First-principles data

Crystal & Space group & Case & Method & Calculated direct band gap [eV] & measured \\
\hline
ordered Mg0.5Cd0.5S (110) surface & Pmc2_1 & 14.1 Å film & TASK & 3.817 & - \\
α-ZrNCl & Pmmn & sheet, 3 layers & GW (G0W0@r2SCAN) & 3.067 & bulk ZrNCl (R-3m): smallest direct gap = 3.4 eV (at an unstated temperature, by optical absorption) \\
Al3Ga2PAs4 (100) surface & Imm2 & 8.0 Å film & HSE06 hybrid DFT & 2.252 & - \\
CsHS2O7 (010) surface & P-1 & 7.6 Å film & HISS+SOC & 8.111 & - \\